Experiment gives CsCrCl3 (P63mc) a volume of 28.38 Å³/atom (diffraction). At the PBEsol level, monoclinic CsCrCl₃ (#12) (remark: not the ground state) shows an average volume per atom of 27.1 Å³/atom.